First-principles data

1. Y3HfO in Pm-3m: DFT-PBEsol V/N 21 Å^3/atom
2. SrTi3O7 in #11, +2% uniaxial strain along [100], other dimensions held: DFT-r2SCAN hole eff. mass (directional harmonic avg.) 2.447 mₑ, energy difference ΔE with respect to the unstrained lattice 2.760 meV/atom, applied uniaxial stress (σ > 0 for tension) 3.938 GPa
3. Ti3MoNi4 in #166: MACE-MPA-0 (machine-learned potential) ΔHf -0.3 eV atom⁻¹
4. TiSn3S2Se4Te2 in #156, on the lattice of TiMo3S2Se4Te2: r2SCAN+rVV10 electronic density of states near the Fermi level (within about 0.4 eV) 0.580 states/eV per atom
5. Co3Sn4 in R-3m: DFT-PBEsol aggregate shear-wave velocity VS 2.026 km/s, Debye temperature (elastic) 265.8 K
6. CsLaPbF6 in #159, P3 order with 100% unlike pairs: DFT-r2SCAN (remark: doubtful) hole eff. mass (directional harmonic avg.) 7.884 mₑ
7. wurtzstannite Cu2ZnSnS4, +2.4% biaxial strain in the (010) plane, other dimensions held: DFT-r2SCAN energy difference ΔE with respect to the unstrained lattice 11.85 meV/atom, average in-plane stress (tensile positive) 3.874 GPa
8. paramontroseite VO2: PBEsol+SOC electronic density of states near the Fermi level (within about 0.4 eV) 0.525 states/eV per atom, largest local magnetic moment (spin contribution) 1.021 Bohr magnetons, magnitude of the largest atomic orbital magnetic moment 0.025 Bohr magnetons
9. AuPbSeF in #129: DFT-r2SCAN compression modulus 71 GPa
10. Ruddlesden–Popper K2SrTa2O7, -3% uniaxial strain along [110]: DFT-PBEsol hole eff. mass (directional harmonic avg.) 1.919 mₑ, energy difference ΔE with respect to the unstrained lattice 8.554 meV/atom, applied uniaxial stress (σ > 0 for tension) -6.400 GPa
11. SrGeOSe2 in #19: CAM-B3LYP calculated direct band gap 6.201 eV [experiment: band gap = 3.16 eV (UV-vis diffuse reflectance)]
12. ordered Mo0.5W0.5O3 in #99, -2% biaxial strain in the (001) plane: DFT-PBEsol lowest Γ-point phonon frequency excluding acoustic modes (imaginary reported as negative) -457.2 cm^-1
13. MnHgBr2 in #12: DFT-PBEsol ΔHf -0.6 eV atom⁻¹
14. Sr2VNbO6 in #12, spins alternating (010) planes: DFT-r2SCAN (remark: doubtful: it includes the strain energy of another functional's geometry) energy difference E − EFM (reference initialized as FM) -66.36 meV per V atom
15. CH4N2Se in #26: HSE06+D3 calculated band gap 4.0 eV
16. CsCrS2 in #71, no spin: DFT-PBEsol V/N 27 Å^3/atom
17. Pd2FeCo in #44, on the lattice of Mn2FeCo: DFT-PBEsol net magnetization 1.2 Bohr magnetons per atom
18. MnZn4Cd2 in #139: DFT-r2SCAN (remark: not the ground state) electronic density of states near the Fermi level (within about 0.2 eV) 0.479 states/eV per atom, spin polarization near the Fermi level -30.64 %, largest local magnetic moment (spin contribution) 3.677 Bohr magnetons
19. D019 V3Sn in P63/mmc: DFT-PBEsol electronic density of states near the Fermi level (within about 0.2 eV) 1.363 states/eV per atom
20. V2MoGe in Ama2, on the lattice of V2MoSi: DFT-r2SCAN electronic density of states near the Fermi level (within about 0.2 eV) 0.556 states/eV per atom
21. Mn2GeI6 in #162: PBEsol+SOC largest local magnetic moment (spin contribution) 4.332 Bohr magnetons, magnitude of the largest atomic orbital magnetic moment 0.027 Bohr magnetons
22. Pb3Ti2O5F4 in I4/mmm, at 16 GPa: DFT-HSE06 calculated direct band gap 2.910 eV
23. Li3NpSe4 in #69: N12 calculated band gap 0.0 eV
24. ZrZnPbAl in #47, -1.6% biaxial strain in the (001) plane: LDA (VWN) (remark: doubtful) mean magnitude of the group velocity on the Fermi surface 5.719 10⁵ m/s
25. C2H8ClN5O in #2, at 2 GPa: r2SCAN+rVV10 calculated direct band gap 4.707 eV
26. NiOBr in #59: rVV10 electronic density of states near the Fermi level (within about 0.2 eV) 0.557 states/eV per atom, spin polarization near the Fermi level 35.04 %, shear modulus (VRH average) 24.52 GPa, E_VRH 63.56 GPa, largest local magnetic moment (spin contribution) 0.678 Bohr magnetons, Voigt-Reuss-Hill Poisson ratio ν_VRH 0.296
27. Mg2MnWO6 in #14: AK13 net magnetization 0.5 Bohr magnetons per atom
28. PbFe4As10O22 in #2, -1% biaxial strain in the (001) plane: r2SCAN+rVV10 (remark: not the ground state) V/N 14 Å^3/atom [experiment: unstrained PbFe4As10O22 (P-1): volume = 15.02 Å³/atom (diffraction)]
29. ZnCoS2 in P-4m2: r2SCAN+rVV10 compression modulus 32 GPa
30. W4IrPt3 in #42: SG4 V/N 15 Å^3/atom
31. NaTaO2 in #194: DFT-PBEsol ΔHf -2.3 eV atom⁻¹
32. CuHSe in Ama2: PET-OMAD-S (machine-learned potential) (remark: without LO-TO splitting) highest-frequency Γ mode without LO–TO splitting 2023 cm^-1